- YCu₂ [Imma]: r2SCAN meta-GGA polycrystalline shear modulus G 18.7 GPa, aggregate Young's modulus 52.3 GPa, ν_iso 0.400, elastic stiffness constant C12 63.2 GPa, elastic stiffness constant C13 94.8 GPa, elastic stiffness constant C44 13.8 GPa
- Fe3Si [Fm-3m]: r2SCAN+D3 polycrystalline shear modulus G 60.1 GPa, aggregate Young's modulus 162 GPa, ν_iso 0.351, elastic stiffness constant C11 200 GPa, elastic stiffness constant C12 172 GPa, elastic stiffness constant C13 172 GPa; vs experiment: shear modulus = 88 GPa (experimental value quoted from Rausch and Kayser), Young's modulus = 200 GPa (polycrystal, 293 K, flexural resonance), C11 = 232 GPa (single crystal, 293 K, ultrasonic), C12 = 156 GPa (single crystal, 293 K, ultrasonic)